Simulation summary

| Crystal | Symmetry | Case | Functional | Remark | Result | lab value |
|---|---|---|---|---|---|---|
| ordered Sn0.5Ge0.5 | P3m1, no. 156 | P = 4.5 GPa | r²SCAN | - | cell parameter a 4.226 Å; cell length c 10.47 Å; ρ 5.884 g/cm^3; average nearest-neighbor distance 2.567 Å; min. Sn–1NN distance 2.578 Å; d_max from Sn to its first coordination shell 2.696 Å | - |
| HfNbO4 | I-4m2, no. 119 | P = 16 GPa | r²SCAN | - | cell parameter a 3.988 Å; cell length c 9.167 Å; ρ 7.641 g/cm^3; average nearest-neighbor distance 2.006 Å; min. Hf–1NN distance 2.010 Å; d_max from Hf to its first coordination shell 2.120 Å | - |
| MgHgTe2 | P-4m2 | -0.5% biaxial strain in the (001) plane | HSE06 | - | cell parameter a 4.601 Å; cell length c 6.503 Å; ρ 5.792 g/cm^3; average nearest-neighbor distance 2.806 Å; min. Te–1NN distance 2.795 Å; d_max from Te to its first coordination shell 2.839 Å | - |
| Sc5Rh | C2/m | - | r²SCAN | - | cell parameter a 11.13 Å; b 3.355 Å; cell length c 7.640 Å; ρ 4.098 g/cm^3; average nearest-neighbor distance 2.827 Å; lattice angle β of the conventional cell 111.4 deg | - |
| ScPdIn5 | P4/mmm, no. 123 | - | r²SCAN | - | cell parameter a 4.641 Å; cell length c 7.254 Å; ρ 7.709 g/cm^3; average nearest-neighbor distance 2.878 Å | - |
| Cd4ZnSTe4 | R3m | - | r²SCAN | - | cell parameter a 4.474 Å; cell length c 55.03 Å; ρ 5.522 g/cm^3; average nearest-neighbor distance 2.693 Å | - |
| SnGeSi | P3m1 | - | r²SCAN | - | cell parameter a 4.173 Å; cell length c 10.23 Å; ρ 4.723 g/cm^3; average nearest-neighbor distance 2.495 Å; min. Si–1NN distance 2.347 Å; d_max from Si to its first coordination shell 2.574 Å | - |
| Co2NiGe2 | R3m, no. 160 | ε_[11-20] = -1.6%, uniaxial | r²SCAN | - | cell parameter a 3.895 Å; cell length c 13.58 Å; ρ 9.113 g/cm^3; average nearest-neighbor distance 2.341 Å; min. Ni–1NN distance 2.347 Å; d_max from Ni to its first coordination shell 3.046 Å | - |
| ZrMo2O8 (zirconium molybdate) | P-3m1, no. 164 | - | r2SCAN+D3(BJ) | - | cell parameter a 5.892 Å; ρ 3.914 g/cm^3; average nearest-neighbor distance 1.781 Å | ZrMo2O8 (monoclinic, C2/c): density = 4.771 g/cm³ (powder, X-ray density, X-ray diffraction) |
| ZrTiS3Se | Cm, no. 8 | - | r2SCAN+D3(BJ) | - | cell parameter a 6.198 Å; b 3.580 Å; cell length c 11.71 Å; ρ 4.015 g/cm^3; average nearest-neighbor distance 2.511 Å; Ti–neighbour distance averaged over the 6 closest atoms 2.506 Å | - |
| PbGe8Si3 | P3m1, no. 156 | - | r²SCAN | - | cell parameter a 4.022 Å; cell length c 20.01 Å; ρ 5.168 g/cm^3; average nearest-neighbor distance 2.445 Å; min. Si–1NN distance 2.397 Å; d_max from Si to its first coordination shell 2.571 Å | - |
| TaWMo2 | Cmmm, no. 65 | - | r²SCAN | - | cell parameter a 3.187 Å; b 4.537 Å; cell length c 8.975 Å; ρ 14.25 g/cm^3; average nearest-neighbor distance 2.728 Å | - |
| GaAl3N2P2 | P3m1, no. 156 | (0001)-plane biaxial strain: +3% | r²SCAN | - | cell parameter a 3.608 Å; cell length c 11.33 Å; ρ 3.129 g/cm^3; average nearest-neighbor distance 2.075 Å; min. Ga–1NN distance 1.920 Å; d_max from Ga to its first coordination shell 2.138 Å | - |
| chalcostibite copper antimony disulfide | - | ε_[100] = +3.6%, uniaxial | HSE06 | - | cell parameter a 6.286 Å; b 3.790 Å; cell length c 14.46 Å; ρ 4.808 g/cm^3; average nearest-neighbor distance 2.363 Å; min. S–1NN distance 2.334 Å | CuSbS2 (Pnma): a = 6.018, b = 3.796, c = 14.495 Å (diffraction, on the paper's own axes); unstrained CuSbS2 (chalcostibite, Pnma): density = 4.95 g/cm³ |
| 4H-zinc sulfide | - | ε_[11-20] = -1%, uniaxial | r²SCAN | - | cell parameter a 3.810 Å; cell length c 12.49 Å; ρ 4.151 g/cm^3; average nearest-neighbor distance 2.328 Å; min. Zn–1NN distance 2.328 Å; d_max from Zn to its first coordination shell 2.336 Å | unstrained ZnS (4H, P63mc): a = 3.81, c = 12.45 Å; unstrained ZnS (wurtzite 2H, P63mc): density = 4.084 g/cm³ (X-ray density) |
| ordered Ge1.5Si1.5C | Pmm2, no. 25 | - | r²SCAN | - | cell parameter a 3.522 Å; b 3.561 Å; cell length c 10.10 Å; ρ 4.274 g/cm^3; average nearest-neighbor distance 2.136 Å | - |
| ordered CdS0.4Se0.6 | R3m, no. 160 | (0001)-plane biaxial strain: +1% | HSE06 | - | cell parameter a 4.312 Å; cell length c 51.93 Å; ρ 5.142 g/cm^3; average nearest-neighbor distance 2.606 Å; min. Cd–1NN distance 2.552 Å; d_max from Cd to its first coordination shell 2.664 Å | - |
| GaAl3N3As | P3m1 | - | r²SCAN | - | cell parameter a 3.310 Å; cell length c 11.09 Å; ρ 4.222 g/cm^3; average nearest-neighbor distance 1.973 Å | - |
| CSi3 | P-6m2, no. 187 | (0001)-plane biaxial strain: +1.5% | r²SCAN | - | cell parameter a 3.473 Å; cell length c 11.64 Å; ρ 2.629 g/cm^3; average nearest-neighbor distance 2.041 Å; min. C–1NN distance 1.920 Å; d_max from C to its first coordination shell 2.081 Å | - |
| NiSi (nickel monosilicide) | Pmmn, no. 59 | - | PBEsol | - | cell parameter a 2.965 Å; b 3.263 Å; cell length c 4.673 Å; ρ 6.376 g/cm^3; average nearest-neighbor distance 2.333 Å | a = 3.021 Å (synchrotron powder XRD, on the paper's own axes); NiSi (B31 (MnP type), Pnma): density = 5.86 g/cm³ |
| SnPbGe2Si8 | P1, no. 1 | (010)-plane biaxial strain: -1.2% | r²SCAN | - | cell parameter a 6.861 Å; b 6.970 Å; cell length c 6.889 Å; ρ 4.274 g/cm^3; average nearest-neighbor distance 2.385 Å; min. Ge–1NN distance 2.391 Å | - |
| PbSnSSe | R3m, no. 160 | P = 4.5 GPa | r²SCAN | - | cell parameter a 4.141 Å; cell length c 20.28 Å; ρ 7.228 g/cm^3; average nearest-neighbor distance 2.891 Å; min. Pb–1NN distance 2.928 Å; d_max from Pb to its first coordination shell 3.002 Å | - |
| Sc2Se2Te | Immm | at 4 GPa | r²SCAN | - | cell parameter a 3.904 Å; b 5.301 Å; cell length c 12.12 Å; ρ 4.972 g/cm^3; average nearest-neighbor distance 2.691 Å; min. Sc–1NN distance 2.652 Å | - |
| LiCd2GaTe4 | I-42m, no. 121 | P = 1.5 GPa | r²SCAN | - | cell parameter a 6.384 Å; cell length c 12.32 Å; ρ 5.370 g/cm^3; average nearest-neighbor distance 2.674 Å; min. Te–1NN distance 2.614 Å; d_max from Te to its first coordination shell 2.801 Å | - |
| MoSi2-type Cr2Al | - | (110)-plane biaxial strain: -0.8% | r²SCAN | - | cell parameter a 2.925 Å; cell length c 8.570 Å; ρ 5.934 g/cm^3; average nearest-neighbor distance 2.425 Å; min. Al–1NN distance 2.593 Å; d_max from Al to its first coordination shell 2.925 Å | unstrained Cr2Al (C11, I4/mmm): a = 3, c = 8.63 Å; unstrained Cr2Al (I4/mmm): density = 5.633 g/cm³ (X-ray) |
| Ag3Zn2Al | Cmmm, no. 65 | - | r²SCAN | doubtful: two programs disagree under PBEsol | cell parameter a 4.481 Å; b 13.44 Å; cell length c 3.118 Å | - |
| Pb2SnS3 | Immm, no. 71 | - | HSE06 | - | cell parameter a 4.184 Å; b 5.922 Å; cell length c 12.56 Å; ρ 6.717 g/cm^3; average nearest-neighbor distance 2.939 Å; min. Pb–1NN distance 2.962 Å | - |
| TiNb2 | I4/mmm, no. 139 | - | r²SCAN | - | cell parameter a 3.307 Å; cell length c 9.706 Å; ρ 7.312 g/cm^3; average nearest-neighbor distance 2.815 Å; Ti–neighbour distance averaged over the 14 closest atoms 3.041 Å | - |
| hexagonal lanthanum oxide | - | - | r²SCAN | - | cell parameter a 3.931 Å; cell length c 6.120 Å; ρ 6.606 g/cm^3; average nearest-neighbor distance 2.435 Å; min. O–1NN distance 2.363 Å; d_max from O to its first coordination shell 2.724 Å | a = 3.94, c = 6.13 Å (hexagonal), density = 6.51 g/cm³ (hexagonal, X-ray) |
| Nb2Ru | Fmmm, no. 69 | - | r²SCAN | - | cell parameter a 4.528 Å; b 4.529 Å; ρ 9.600 g/cm^3; average nearest-neighbor distance 2.761 Å; Nb–neighbour distance averaged over the 14 closest atoms 2.968 Å | - |
| MgYAu2 | P4/mmm | - | r²SCAN | - | cell parameter a 3.440 Å; cell length c 6.889 Å; ρ 10.33 g/cm^3; average nearest-neighbor distance 2.944 Å; Au–neighbour distance averaged over the 14 closest atoms 3.179 Å | - |
| Sr2BiSbO6 | R-3, no. 148 | P = 8 GPa | r²SCAN | - | cell parameter a 5.920 Å; cell length c 13.85 Å; ρ 7.134 g/cm^3; average nearest-neighbor distance 2.098 Å; min. Bi–1NN distance 2.286 Å; d_max from Bi to its first coordination shell 2.286 Å | - |